Computed values

tetragonal Zr5Te4 in I4/m, (001) plane strained biaxially by +1.6%; PBEsol; V/N 24.8 Å^3/atom; vs measured: unstrained Zr5Te4 (I4/m): volume = 24.74 Å³/atom (293 K, diffraction)
rhombohedral Si2Ge3 in R3m, at 1.5 GPa; GFN1-xTB (tight binding); V/N 22.9 Å^3/atom
LiZrCoSi in P-43m; r²SCAN; V/N 13.4 Å^3/atom
orthorhombic AlIn2BN4 in Amm2; TPSS; V/N 11.7 Å^3/atom
monoclinic Ga5NPAs3 in Cm, at 2 GPa; HSE06; V/N 19.2 Å^3/atom
rhombohedral AlGaSb2 in R3m; r²SCAN; V/N 29.2 Å^3/atom
tetragonal NiCaN in P4/mmm; MACE-MPA-0 (machine-learned potential); V/N 14.9 Å^3/atom; vs measured: NiCaN (P42/mmc): volume = 14.98 Å³/atom (diffraction)
tetragonal CdRb2GeSe4 in I-4, I-4 ordering, 100% unlike pairs; HSE06; V/N 33.0 Å^3/atom
monoclinic Nb2CaS6 in C2/m; MS-B86bl; V/N 25.3 Å^3/atom
Gd2B3C2 in Cmmm, -0.75% uniaxial strain along [001]; CHGNet 0.3.0 (machine-learned potential); V/N 12.3 Å^3/atom
monoclinic Ru4ZrSc3 in C2/m; r²SCAN; V/N 16.5 Å^3/atom
W3MoS8 in Imm2, at 4 GPa; LDA; V/N 16.1 Å^3/atom
Rb2PdPtO4 in C2, Amm2 order; SevenNet-0 (machine-learned potential); V/N 22.6 Å^3/atom
orthorhombic MoNbTa2Se8 in Pmm2; rev-vdW-DF2; V/N 21.7 Å^3/atom
Zn2AsN3 in Cmc21; PBEsol; V/N 11.5 Å^3/atom
tetragonal TiZrSnBaO6 in P4mm, (001) plane strained biaxially by -1.5%; r²SCAN; V/N 14.0 Å^3/atom
Li2NbO3 in Immm; PBEsol; V/N 9.0 Å^3/atom
orthorhombic ErSeI in Pmmn, (001) plane strained biaxially by +0.5%; rVV10 (remark: not the ground state); V/N 34.6 Å^3/atom
tetragonal Co4FeCr3 in I4/mmm, (001) plane strained biaxially by -3%; PBEsol (remark: doubtful); V/N 10.1 Å^3/atom
tetragonal Zn2PbMgSe4 in I-42m; MACE-MPA-0 (machine-learned potential); V/N 28.3 Å^3/atom
rhombohedral Na2BrI in R-3m; PBEsol+D3; V/N 28.4 Å^3/atom
tetragonal Pb5CoGd in P4/mmm, (001) plane strained biaxially by +1%; PBEsol; V/N 25.7 Å^3/atom
monoclinic AgSeO2F in P21/m; PBEsol; V/N 15.5 Å^3/atom
orthorhombic TaHf2VSi4 in Pmmm; PET-OMAD-S (machine-learned potential); V/N 15.6 Å^3/atom
trigonal Ga2MnV3C2 in P-3m1, P-3m1 ordering, 17% unlike pairs; PBEsol; V/N 11.5 Å^3/atom
trigonal Sn4CuInNi2 in P-3m1; HSE06; V/N 19.7 Å^3/atom
Sn2Te in P63/mmc; r2SCAN+SOC; V/N 30.1 Å^3/atom
Fe4Pt6CoNi in P4/mmm, at 2 GPa; EAM (force field); V/N 12.7 Å^3/atom
hexagonal PbRbAs in P63mc; PET-MAD-S 1.6+D3(BJ) (machine-learned potential); V/N 34.4 Å^3/atom
monoclinic AlIn4As5 in Cm, (100) plane strained biaxially by +1.5%; MACE-MPA-0 (machine-learned potential); V/N 28.8 Å^3/atom
trigonal PbFeTeO6 in P312; PET-OMat-S (machine-learned potential) (remark: doubtful: it relaxed to a cell whose proportions differ from the given one's by over 8%); V/N 13.6 Å^3/atom
La2NiSn in Pnma; HSE06; V/N 28.0 Å^3/atom